Computed values

DFT-HSE06 gives a Pd-on-Cu substitution (site 1 of 7) in Ni5Cu7 [#156] (14.3% Pd) a density of states within about 0.4 eV of the Fermi level of 0.302 states/eV per atom, a spin polarisation near the Fermi level of -24.50 % and a largest spin moment on one atom of 1.208 μB.
Experiment gives undoped BiNbO4 (P-1) a band gap of 3.36 eV (powder, diffuse reflectance). DFT-HSE06 gives a Gd-on-Bi substitution (6-fold site) in triclinic bismuth niobate (1 in 4) a calculated widest gap near the Fermi level of 3.684 eV, a calculated gap between filled and empty levels of 3.684 eV, a net spin moment of the cell of 7 μB and a largest spin moment on one atom of 6.844 μB.
rVV10 predicts that a Cl-on-I substitution (1-fold site) in tellurium tetraiodide (TeI4) [#2] (1 in 24) has a calculated widest gap near the Fermi level of 1.015 eV and a calculated gap between filled and empty levels of 1.015 eV.
rev-vdW-DF2 gives a (11-20)-oriented surface of ordered Hf0.5Ti0.5N [#194] (7.7 Å film) a density of states within about 0.2 eV of the Fermi level of 0.437 states/eV per atom.
DFT-HSE06 gives a neutral N vacancy (site 2 of 3) in LuTaN2O [Pmc21] (40-atom cell) a calculated widest gap near the Fermi level of 1.732 eV and a calculated gap between filled and empty levels of 0.000 eV.
PBE0 predicts that Tl3TiOF5 [P1] has a calculated widest gap near the Fermi level of 5.397 eV and a calculated gap between filled and empty levels of 5.397 eV.
vdW-DF-cx predicts that a (11-20) film of Ca2LaAg2Ge2 (about 11 Å thick (on the ordered crystal's own axes), with Li for the outermost Ag) has a work function of 2.44 eV.
DFT-HSE06 gives the (11-20) surface of TaWMo4Al2 [R-3m] (6.6 Å film) a work function of 4.71 eV.
DFT-PBEsol gives a (11-20)-oriented surface of cadmium(II) sulfide (CdS) [#160] (6.2 Å film) a surface energy of 0.44 J/m².
DFT-r2SCAN gives W3Pt11 [Pm] a lattice constant a of 4.829 Å, a lattice constant b of 4.578 Å and a lattice constant c of 9.982 Å.
MACE-MPA-0 (machine-learned potential) gives ZrTiAs [#139] an energy of formation of -0.99 eV per atom.
HISS predicts that a (010)-oriented film of IrRhAl4 (about 7 Å thick (on the ordered crystal's own axes), with Ni for the outermost Al) has a calculated band gap of 0.00 eV.